Simulation summary

Q: What does DFT-r2SCAN give for tetragonal Ti5WSb2 (space group #115) (remark: doubtful: the average over energy may be far from the value at the Fermi level itself, and can even change the other way)?
A: The mean density of states in a window of roughly ±0.2 eV centred on EF is 1.388 states/eV per atom.

Task: estimate the PET-MAD-S 1.6 (machine-learned potential) result for tetragonal Li3BiS4 (space group #121).
Answer: minimum optical phonon frequency ω_min at the Γ point (imaginary modes negative) 95.58 cm⁻¹

Q: What does DFT-r2SCAN give for tetragonal Fe2Pd3Ag (space group #123)?
A: The volume is 14.5 Å³/atom.

Q: What does WC give for MnAg2AuS4 (space group I-42m)?
A: The mean density of states in a window of roughly ±0.4 eV centred on EF is 0.426 states/eV per atom, the near-EF spin polarization is 44.66 % and the highest spin moment of any atom is 2.022 μB.

Task: estimate the DFT-PBEsol result for LiNbO3-type ZnTiO3 (space group #161) (uniaxial ε_[1-100] = +1.6%, ε⊥ = 0).
Answer: static εr 39.4
Experiment gives unstrained ZnTiO3 (R-3) a static permittivity of 21 (ceramic, at microwave frequency).

Task: estimate the DFT-PBEsol result for ilmenite-type MnNiO3 (space group R-3).
Answer: volume 9.0 Å³/atom

Task: estimate the HSE06+D3(BJ) result for monoclinic Mo2S2SeTe (space group #8) (+2% (100) biaxial strain, out-of-plane dimension fixed).
Answer: calculated band gap Eg 0.89 eV

Task: estimate the AM05 result for Ag2Pd3Zn (space group P4/mmm).
Answer: calculated band gap Eg 0.00 eV

Task: estimate the PET-OMAD-S (machine-learned potential) result for orthorhombic AgAsSe (space group #62).
Answer: volume 25.0 Å³/atom

Q: What does DD-RSH-CAM give for orthorhombic Ga6P5As (space group #25)?
A: The calculated lowest direct bandgap is 2.132 eV.

Task: estimate the BEEF-vdW result for CaAl2Ga4 (space group I4/mmm).
Answer: formation energy per atom -0.14 eV/atom

Q: What does DFT-r2SCAN give for orthorhombic RbSc2Cl7 (space group #65) (+1.5% isotropic strain within the (001) plane) (remark: without LO-TO splitting)?
A: The maximum zone-center phonon frequency (no LO-TO splitting) is 282 cm⁻¹.

Task: estimate the DFT-HSE06 result for TaNb2W2Mo (space group Amm2).
Answer: volume 16.6 Å³/atom

Task: estimate the DFT-PBEsol result for Fe2NiGa inverse Heusler alloy.
Answer: volume 11.4 Å³/atom
In the lab, Fe2NiGa (Fm-3m) shows a volume of 12.07 Å³/atom (diffraction).

Task: estimate the PET-MAD-S 1.6 (machine-learned potential) result for Mo3WSe12 (space group P-1).
Answer: volume 22.7 Å³/atom

Q: What does MACE-MPA-0 (machine-learned potential) give for orthorhombic CsHO (space group #36) (+1.5% isotropic strain within the (001) plane)?
A: The volume is 20.7 Å³/atom.